Computed values

| compound | space group | system | functional | remark | computed VBM–CBM gap [eV] | experimental value |
|---|---|---|---|---|---|---|
| WRu3CoSi5 | P4mm, No. 99 | - | r2SCAN | - | 0.00 | - |
| Ir2Sn3 | C2/c | (010) surface, 12.0 Å film | HSEsol | - | 0.00 | - |
| Ta2NbIn2Se6 | R32, No. 155 | (10-11) face, t_film = 5.1 Å | HSE06 | - | 0.00 | - |
| La4MoSeS2Te8 | Cm, No. 8 | - | HSE06+D3(BJ) | - | 0.00 | - |
| Hf2MoPd | P4/mmm, No. 123 | (110) face, t_film = 9.3 Å | LDA | - | 0.00 | - |
| YbCu2Si2 | I4/mmm, No. 139 | - | HSE06 | - | 0.00 | band gap = 0 eV (a metal, no gap) |
| Y6RuSb2 | P-62m, No. 189 | (10-10) face, t_film = 14.1 Å | HSE12s | - | 0.00 | - |
| Ta3B2 | P4/mbm, No. 127 | - | HSE06 | - | 0.00 | - |
| Heusler Rh2CuSn | Fm-3m, No. 225 | (110) face, t_film = 4.3 Å | r2SCAN | - | 0.00 | - |
| LaRu2NiGa4 | R-3m, No. 166 | (10-10) face, t_film = 4.8 Å | HSE12s | - | 0.00 | - |
| MgZnBi | C2/m, No. 12 | 2D form, 2 monolayers | HSE06+D3(BJ) | - | 0.00 | - |
| WMo3C4 | Pmn21 | (100) surface, 5.8 Å film | HSE06 | - | 0.00 | - |
| TaW5 | C2/m | (110) surface, 12.0 Å film | HSE06 | - | 0.00 | - |
| Ti3Rh2Pd | P4/mmm, No. 123 | (110) face, t_film = 8.2 Å | MS1 | - | 0.00 | - |
| ordered Zr0.5Ti0.5O2 | I41md, No. 109 | - | HSEsol | - | 3.91 | Zr0.5Ti0.5O2 (alloy, Pbcn): band gap = 3.65 eV (diffuse reflectance at room temperature) |
| Mg5Zn4Al4 | I4/m, No. 87 | - | r2SCAN | - | 0.00 | - |
| RbHg2ScTe4 | I222 | - | HSE06 | - | 2.06 | - |
| Ag2GeTe3 | Cmc21, No. 36 | (110) face, t_film = 19.8 Å | r2SCAN | - | 0.53 | bulk Ag2GeTe3 (phase not stated): band gap = 0.25 eV (existence of the compound disputed) |
| K2CuNbSe4 | Fddd, No. 70 | (010) face, t_film = 6.7 Å | HISS | - | 2.82 | - |
| Y3MnAl3Si2 | P-62m, No. 189 | (10-10) face, t_film = 17.7 Å | PBEsol+DMFT | not the ground state | 0.00 | - |
| Ta2TiW3Mo10 | Pmmm, No. 47 | - | HSE06 | - | 0.00 | - |
| ordered PbSe0.4Te0.6 | I4/mmm, No. 139 | - | HSE06 | - | 0.88 | - |
| AgIn2PSe2 | I-4m2, No. 119 | (100) face, t_film = 8.4 Å | r2SCAN | doubtful: the gap is so narrow that the bands may be crossed or inverted | 0.06 | - |
| Co8Fe3Ru3Ni2 | Fmm2, No. 42 | - | HSE12s | - | 0.00 | - |
| Ni2Se3 | R-3c, No. 167 | - | OFR2 | - | 0.00 | - |
| double perovskite Ca2NiWO6 | - | (010) face, t_film = 11.0 Å | vdW-DF-cx | - | 0.27 | - |
| hexagonal titanium diboride | - | (10-11) face, t_film = 10.1 Å | HSE06 | - | 0.00 | bulk TiB2 (P6/mmm): band gap = 0 eV (a metal, no gap) |
| Li4Sr4BiSb3 | I4mm | - | r2SCAN | - | 1.07 | - |
| Ru2Co3Ni5Ag6 | P1, No. 1 | - | HSE06 | - | 0.00 | - |
| MgPSe3 | R-3, No. 148 | 2D form, 1-layer slab | HSEsol | - | 3.01 | - |
| Ti5Ru6Sb | Immm, No. 71 | (001) face, t_film = 19.6 Å | HSEsol | - | 0.00 | - |
| Rh5CoAl4 | - | (110) film, about 8 Å thick, with Cu for the outermost Al | HSE06 | - | 0.00 | - |